Calculations on tetragonal Ti<sub>2</sub>Y<sub>2</sub>O<sub>5</sub>Se<sub>2</sub> (I4/mmm, no. 139) with r²SCAN yield a formation energy of -3.12 eV/atom.
Calculations on tungstenite (tungsten disulfide) (P6<sub>3</sub>/mmc, no. 194) (gap: HSE06, wavelength: 589, thickness: 500) with r²SCAN+D4 with independent particles and HSE06's gap yield a high-frequency dielectric constant ε<sub>∞</sub> in the independent-particle approximation of 10.78. In experiments on WS2 (3R, R3m), the electronic permittivity is 19 (in the basal plane, 298 K, derived from reflectance at 0.83 um).
Calculations on TaRu3Si (Cmcm) with PBE yield a mass density of 11.77 g cm⁻³, a ΔE vs. competing phases of 114 meV atom⁻¹, a cohesive energy per atom of 6.88 eV/atom and a N(E<sub>F</sub>) of 0.83 per eV per atom.
With r²SCAN+rVV10, we obtain for monoclinic Sr<sub>3</sub>Tc<sub>2</sub>O<sub>9</sub>H<sub>4</sub> (C2, no. 5) a mass density of 5.25 g cm⁻³, a ΔE vs. competing phases of 77 meV atom⁻¹ and a cohesive energy per atom of 5.06 eV/atom.
Calculations on Nb2Co3Ga2 (R3m) with r²SCAN yield a magnetic moment of 0.00 μ_B/atom.
With r²SCAN+rVV10, we obtain for monoclinic antimony(III) oxide (P2<sub>1</sub>, no. 4) a formation energy of -1.43 eV/atom. Experimentally, Sb4O6 (solid I) has a formation enthalpy of -1417.1 kJ/mol (298 K).
Calculations on monoclinic ThCmO<sub>2</sub>(BO<sub>3</sub>) (Cm, no. 8) with r²SCAN yield a formation energy of -3.44 eV/atom.
Calculations on tetragonal PtIrNiFe<sub>2</sub> (P4mm, no. 99) with r²SCAN yield a formation energy of -0.15 eV/atom.
With r²SCAN, we obtain for hexagonal In<sub>9</sub>Co<sub>2</sub>K (P6/mmm, no. 191) a mass density of 7.04 g cm⁻³, a ΔE vs. competing phases of 1 meV atom⁻¹, a cohesive energy per atom of 2.77 eV/atom and a N(E<sub>F</sub>) of 0.23 per eV per atom.
With r²SCAN, we obtain for CaMgMnBi2 (P-3m1) a mass density of 6.11 g cm⁻³, a ΔE vs. competing phases of 4 meV atom⁻¹ and a cohesive energy per atom of 2.88 eV/atom.
Calculations on orthorhombic barium fluoride with HSE06 yield a V/N of 18.2 A^3/atom. Experiment gives BaF2 (Fm-3m) a volume of 19.86 Å³/atom (diffraction).
Calculations on VBr4 (Cmmm) (u: 7.0, double counting: following, kelvin: 600) with PBEsol+DMFT at 600 K with U = 7 eV yield a minimum of the magnetic-ion character at the VBM and at the CBM (DMFT, 0 if gapless or if the gap is set by a wide band) of 0.0 %.
With r²SCAN, we obtain for hexagonal Cr<sub>2</sub>ZrB<sub>6</sub> (P6/mmm, no. 191) a formation energy of -0.55 eV/atom.
With PBE, we obtain for trigonal Ir<sub>7</sub>Mo<sub>3</sub>Li<sub>5</sub> (P3m1, no. 156) a formation energy of -0.16 eV/atom.
With PBE, we obtain for Sr8Fe3N8 (C2/m) a magnetic moment of 0.00 μ_B/atom.
With r²SCAN+rVV10, we obtain for rhombohedral SnEu<sub>3</sub>I<sub>8</sub> (R-3m, no. 166) (remark: the magnetic order is undecided) a maximum atomic magnetic moment μ<sub>max</sub> of 6.93 μB, a net magnetization of 0.48 T and a ferromagnetic stabilization energy relative to the lowest competing magnetic order of 0.0 meV per magnetic atom.
With r²SCAN, we obtain for perovskite VMnO<sub>3</sub> (Pnma, no. 62) a V/N of 10.7 A^3/atom.
With r²SCAN, we obtain for tetragonal CrAcAsH (P4/nmm, no. 129) a V/N of 19.3 A^3/atom.
Calculations on tetragonal FeMnCsAs<sub>2</sub> (P4<sub>2</sub>/mmc, no. 131) with r²SCAN yield a magnetic moment of 0.00 μ_B/atom.
With PBE, we obtain for cubic hafnium monoboride a V/N of 14.1 A^3/atom.
With r²SCAN+U, we obtain for rhombohedral Ti<sub>3</sub>Mn<sub>3</sub>Ni<sub>2</sub>O<sub>12</sub> (R3, no. 146) a V/N of 10.3 A^3/atom.
Calculations on triclinic Re<sub>3</sub>S<sub>2</sub>I<sub>3</sub>Br<sub>2</sub> (P-1, no. 2) with PBE yield a theoretical minimum direct band gap of 1.52 eV.
Calculations on orthorhombic Ga<sub>2</sub>Ca<sub>3</sub>Ge<sub>2</sub> (Immm, no. 71) with r²SCAN yield a magnetic moment of 0.00 μ_B/atom.
Calculations on orthorhombic GaLi<sub>2</sub>NaP<sub>2</sub> (Pmc2<sub>1</sub>, no. 26) with r²SCAN+rVV10 yield a formation energy of -0.63 eV/atom.
With PBE, we obtain for orthorhombic TiPbB<sub>2</sub>O<sub>6</sub> (Pmn2<sub>1</sub>, no. 31) a theoretical minimum direct band gap of 3.05 eV.
With r²SCAN+rVV10, we obtain for triclinic Cd<sub>13</sub>Sb<sub>10</sub> (P1, no. 1) a theoretical energy band gap of 0.53 eV.
With PBE, we obtain for scheelite hafnium germanate a theoretical energy band gap of 4.08 eV.
With r²SCAN+U, we obtain for monoclinic CoCu<sub>4</sub>O<sub>5</sub> (C2/c, no. 15) a V/N of 10.9 A^3/atom.
Calculations on Lu2NiMnO6 (P21/c) with PBE+U yield a magnetic moment of 0.50 μ_B/atom. Experiment gives Lu2NiMnO6 (P21/c) a saturation moment per atom of 0.52 μB (2.5 K, magnetometry).
With PBE, we obtain for orthorhombic Co<sub>2</sub>CrMoB<sub>6</sub> (Amm2, no. 38) (no spin) a compression modulus of 302 GPa.
With r²SCAN+U, we obtain for cubic MoNbF<sub>6</sub> (Fm-3m, no. 225) a magnetic moment of 0.12 μ_B/atom.
With r²SCAN+rVV10, we obtain for SnBr2F2 (I4/mmm) a magnetic moment of 0.00 μ_B/atom.